DFT results

| Formula | Space group | System | experimental value | Theory | Remark | Result |
|---|---|---|---|---|---|---|
| Cu8 F6 S1 | R-3 | - | - | PBEsol | - | lowest zone-centre optic mode frequency (negative when imaginary) 58.47 cm⁻¹ |
| Ba2 F1 N1 | R-3m | - | - | PBEsol | - | lowest zone-centre optic mode frequency (negative when imaginary) 41.93 cm⁻¹ |
| As1 K2 Mg2 Sb1 | P4mm | - | - | optPBE-vdW | - | computed lowest direct band-gap energy E_dir 1.085 eV |
| MgZnPb2Br8 | C2/m | - | - | r²SCAN+D3(BJ) | - | shortest Mg–X distance (X in the first shell) 2.693 Å; distance from Mg to its farthest first-shell neighbor 2.721 Å |
| LuScAs2O8 | I-4m2 | +3% shear strain between [001] and [100] | - | r2SCAN | - | E_strain 2.693 meV atom⁻¹; σ_shear 2.380 GPa |
| Ba1 Cu2 Ge1 S4 | P3_121 | at p = 3 GPa | - | r²SCAN+D3(BJ)-ATM | without LO-TO splitting | highest Γ-point phonon frequency 415 cm⁻¹ |
| AgSnGaF6 | P312 | - | - | HSE03 | - | computed lowest direct band-gap energy E_dir 4.353 eV |
| Br4 Cs1 In1 Rb2 | P2/m | +3.6% uniaxial deformation along [010], cell otherwise fixed | - | PBEsol | - | computed lowest direct band-gap energy E_dir 3.141 eV |
| Au2 Cu1 Sb2 Sn1 | R3m | - | - | HSE06 | - | computed bandgap 0.00 eV |
| PoTeSe4 | P2/m | +5.4% shear strain between [100] and [010] | - | rVV10 | without LO-TO splitting | highest Γ-point phonon frequency 194 cm⁻¹ |
| Pt2 Sc1 Ti1 | P4/mmm | - | - | PBEsol | without LO-TO splitting | highest Γ-point phonon frequency 255 cm⁻¹ |
| Al4 Ta1 Ti2 | I4/mmm | - | - | MS0 | - | enthalpy of formation -0.27 eV/atom |
| Cl1 F1 | P2_1/c | at p = 3 GPa | - | DD-r²SCANH | - | computed bandgap 5.68 eV |
| Au1 Br4 K5 | C2/m | - | - | PET-OMAD-S (machine-learned potential) | - | enthalpy of formation -1.47 eV/atom |
| Al2 Ir1 Pt1 | Cmme | at the lattice parameters of IrCuAl2 | - | r²SCAN+D3(BJ) | - | density of states within about 0.2 eV of the Fermi energy 0.400 states/eV per atom |
| As2 Ga1 In2 Sb1 | I-4m2 | - | - | PET-MAD-S 1.6 (machine-learned potential) | - | enthalpy of formation -0.30 eV/atom |
| α-SnS | Pnma | - | volume = 24.19 Å³/atom (diffraction) | PBEsol | doubtful: it relaxed to a cell whose proportions differ from the given one's by over 8% | average volume per atom 23.5 Å^3/atom |
| ordered Ta0.5Nb0.5W5 | P-1 | - | - | PET-MAD-S 1.6 (machine-learned potential) | - | lowest zone-centre optic mode frequency (negative when imaginary) 123.8 cm⁻¹ |
| Mg3O2Se | Cc | - | - | SevenNet-l3i5 (machine-learned potential) | - | θD^el 370.6 K |
| Pt4SSe7 | P3m1 | - | - | optB86b-vdW | doubtful: it includes the strain energy of another functional's geometry | enthalpy of formation -0.38 eV/atom |
| Ba1 Br1 S1 | Immm | - | - | HSE06 | - | computed bandgap 3.44 eV |
| Ag1 Al1 Cu1 Pt1 | Pmmm | - | - | r2SCAN | - | cell length a 3.582 Å; lattice parameter b 3.878 Å; cell parameter along the c axis 4.146 Å; density ρ 11.35 g/cc; mean nearest-neighbour (NN) spacing 2.639 Å |
| α-Hf | - | under biaxial strain of -0.5% in the (10-10) plane | - | PBEsol | without LO-TO splitting | highest Γ-point phonon frequency 111 cm⁻¹ |
| In5P4As | I-4m2 | - | - | PET-OMAD-S+D3(BJ) (machine-learned potential) | - | lowest zone-centre optic mode frequency (negative when imaginary) 45.71 cm⁻¹; lattice thermal conductivity at 300 K, averaged over x, y and z 28.66 W/mK; κL (⊥ c, 300 K) 31.87 W/mK; mean κ_lat of the monoisotopic crystal at T = 300 K 28.76 W/mK |
| Bi1 Ir1 S1 | Pca2_1 | - | - | PBEsol | - | enthalpy of formation -0.30 eV/atom |
| tetragonal BaWO4 | - | +1.2% [110]/[001] shear strain | - | HSE06 | - | mean nearest-neighbour (NN) spacing 1.937 Å; shortest W–X distance (X in the first shell) 1.776 Å; distance from W to its farthest first-shell neighbor 1.777 Å |
| Ag2 K2 S4 Th1 | C2/m | ε_[100] = -0.8%, uniaxial | - | SevenNet-0 (machine-learned potential) | - | lowest zone-centre optic mode frequency (negative when imaginary) 51.02 cm⁻¹ |
| In5AlP3As3 | P3m1 | - | - | HSE06 | - | computed bandgap 1.09 eV |
| Mo2 Pt1 Rh1 | Pmm2 | - | - | SevenNet-0 (machine-learned potential) | - | arithmetic mean of the Voigt and Reuss shear moduli 56.79 GPa; Hill-averaged Young's modulus 159.0 GPa; Poisson's ratio (Voigt–Reuss–Hill average) 0.400; longitudinal sound velocity vl (polycrystalline) 5.043 km s⁻¹; polycrystalline transverse sound velocity 2.061 km s⁻¹; θD^el 280.3 K |
| CaPbHf2O6 | Imm2 | - | - | SG4 | - | CBM effective mass 0.50 m_e |
| Cu2 Hf3 Rh4 Zr3 | I4/mmm | - | - | PET-MAD-S 1.6 (machine-learned potential) | - | enthalpy of formation -0.60 eV/atom |
| Al3 Co3 Ta2 | C222 | - | - | r2SCAN | doubtful | density ρ 9.234 g/cc; mean nearest-neighbour (NN) spacing 2.615 Å; cell length a 5.318 Å; lattice parameter b 7.882 Å; cell parameter along the c axis 5.316 Å; avg. distance from Al to its 12 NNs 2.708 Å |